How well do first-principles methods describe hexagonal Na3P?

Lattice constant c: expt.: 8.814 Å (Na3As type) | calculated: HSE06 hybrid DFT 8.774 Å; DFT (PBEsol) 8.774 Å; r2SCAN meta-GGA 8.761 Å; DFT (PBE) 8.834 Å
Density: expt.: 1.74 g/cm³ (Na3As type, 298 K); 1.75 g/cm³ (X-ray density) | calculated: DFT (PBE) 1.75 g/cm³; LAK 1.85 g/cm³; r2SCAN meta-GGA 1.8 g/cm³; r2SCAN+rVV10 1.83 g/cm³; DFT (PBEsol) 1.8 g/cm³; HSE06 hybrid DFT 1.8 g/cm³; HSEsol 1.83 g/cm³; r2SCANh 1.8 g/cm³
Volume: expt.: 23.32 Å³/atom (165 K, diffraction) | calculated: DFT (PBE) 23.64 Å³/atom; r2SCANh 23.01 Å³/atom; DFT-LDA 21.85 Å³/atom; DFT (PBEsol) 23.05 Å³/atom; TM 22.51 Å³/atom; LAK 22.42 Å³/atom; BLYP 24.37 Å³/atom; PW91 23.9 Å³/atom; HSE06 hybrid DFT 23.05 Å³/atom; PBE+D3 22.47 Å³/atom; PET-MAD-S 1.6 (machine-learned potential) 23.07 Å³/atom; r2SCAN meta-GGA 23.07 Å³/atom; PET-OMAD-S (machine-learned potential) 23.18 Å³/atom; CHGNet 0.3.0 (machine-learned potential) 23.6 Å³/atom
Bulk modulus: expt.: 26.5 GPa (hexagonal Na3As-type, powder, 300 K, XRD pressure-volume data) | calculated: DFT (PBEsol) 25.96 GPa; PET-OMat-S (machine-learned potential) 23.94 GPa; r2SCAN meta-GGA 27 GPa; PET-OMAD-S (machine-learned potential) 24.54 GPa; DFT-LDA 29.56 GPa; CHGNet 0.3.0 (machine-learned potential) 28.59 GPa; r2SCAN+rVV10 28 GPa; DFT (PBE) 25.15 GPa
Lattice constant a: expt.: 4.99 Å (DO18); 4.98 Å (Na3As type); 4.951 Å (165 K, diffraction) | calculated: DFT (PBE) 4.963 Å; DFT (PBEsol) 4.926 Å; HSE06 hybrid DFT 4.926 Å; r2SCAN meta-GGA 4.917 Å
Formation energy: expt.: -32 kcal/mol, or -0.347 eV/atom (formation enthalpy, Na3As type) | calculated: TM -0.345 eV/atom; BLYP -0.499 eV/atom; HSEsol -0.386 eV/atom; r2SCAN+rVV10 -0.473 eV/atom; SevenNet-0 (machine-learned potential) -0.316 eV/atom; DFT (PBE) -0.356 eV/atom; DFT-LDA -0.377 eV/atom; r2SCANh -0.473 eV/atom; DFT (PBEsol) -0.331 eV/atom; PET-OMat-S (machine-learned potential) -0.351 eV/atom; r2SCAN meta-GGA -0.469 eV/atom; SCAN -0.467 eV/atom; HSE06 hybrid DFT -0.392 eV/atom; PET-MAD-S 1.6 (machine-learned potential) -0.473 eV/atom